Computed values

DFT-PBEsol gives MgPbO2 in P4mm, no. 99 (3 GPa) a lattice constant a of 3.959 Å, a lattice constant c of 3.910 Å, a density of 7.140 g/cm³, a mean distance to the nearest neighbour of 2.086 Å and a mean distance from the Mg site to its 4 nearest neighbours of 2.005 Å. DFT-PBEsol gives Al8C3Sn3 in C2/m, no. 12 (7.5 GPa) a lattice constant a of 21.17 Å, a lattice constant b of 3.184 Å, a lattice constant c of 6.953 Å, a density of 4.520 g/cm³, a mean distance to the nearest neighbour of 2.110 Å and a shortest distance from Sn to its first shell of neighbours of 2.575 Å. DFT-PBE predicts that Ga6AlInP8 in Pm (-0.8% uniaxial strain along [010]) has a lattice constant a of 6.822 Å, a lattice constant b of 3.902 Å, a lattice constant c of 13.06 Å, a density of 3.917 g/cm³, a mean distance to the nearest neighbour of 2.386 Å and a shortest distance from In to its first shell of neighbours of 2.502 Å. DFT-PBE gives YNi2Ga3 in P6/mmm, no. 191 a lattice constant a of 9.355 Å and a lattice constant c of 3.832 Å. In experiments on it, a = 8.778, c = 4.143 Å (polycrystal, X-ray powder diffraction). DFT-r2SCAN gives TaVN2 in P-6m2 (-1% biaxial strain in the (0001) plane) a lattice constant a of 2.829 Å, a lattice constant c of 5.542 Å, a density of 11.23 g/cm³, a mean distance to the nearest neighbour of 2.117 Å, a shortest distance from V to its first shell of neighbours of 2.090 Å and a longest distance from V to its first shell of neighbours of 2.090 Å. rev-vdW-DF2 gives WMoSe4 in P-6m2 (+1.6% biaxial strain in the (0001) plane) a lattice constant a of 3.355 Å, a lattice constant c of 12.96 Å, a density of 7.827 g/cm³, a mean distance to the nearest neighbour of 2.553 Å, a shortest distance from Se to its first shell of neighbours of 2.551 Å and a longest distance from Se to its first shell of neighbours of 2.556 Å. PBE+U predicts that GdAuSi2 in Immm, no. 71 has a lattice constant a of 4.358 Å, a lattice constant b of 8.509 Å and a lattice constant c of 16.77 Å. DFT-PBE gives LiCuO in I4/mmm a lattice constant a of 8.512 Å, a lattice constant c of 3.873 Å, a density of 4.094 g/cm³, a mean distance to the nearest neighbour of 1.899 Å, a shortest distance from Cu to its first shell of neighbours of 1.864 Å and a longest distance from Cu to its first shell of neighbours of 1.864 Å. Measurements on it find a = 8.514, c = 3.809 Å (diffraction). DFT-PBE predicts that Ga7P6As in Imm2 (-2% uniaxial strain along [100]) has a lattice constant a of 3.840 Å, a lattice constant b of 27.42 Å, a lattice constant c of 5.579 Å, a density of 4.233 g/cm³, a mean distance to the nearest neighbour of 2.379 Å and a shortest distance from Ga to its first shell of neighbours of 2.370 Å. DFT-PBE gives ordered Sn0.25Ge0.75S0.5Se0.5 in Imm2, no. 44 (0.5 GPa) a lattice constant a of 5.663 Å, a lattice constant b of 5.707 Å, a lattice constant c of 11.58 Å, a density of 4.956 g/cm³, a mean distance to the nearest neighbour of 2.582 Å and a shortest distance from S to its first shell of neighbours of 2.431 Å. PBE+D3(BJ) predicts that Ga4SeS3 in P3m1 (+0.75% biaxial strain in the (0001) plane) has a lattice constant a of 3.676 Å, a lattice constant c of 15.51 Å, a density of 4.152 g/cm³, a mean distance to the nearest neighbour of 2.394 Å, a shortest distance from S to its first shell of neighbours of 2.373 Å and a longest distance from S to its first shell of neighbours of 2.376 Å. DFT-PBE predicts that K4NaCl5 in C2/m (-2% biaxial strain in the (001) plane) has a lattice constant a of 14.32 Å, a lattice constant b of 4.303 Å, a lattice constant c of 10.94 Å, a density of 2.016 g/cm³, a mean distance to the nearest neighbour of 3.023 Å and a shortest distance from K to its first shell of neighbours of 3.082 Å.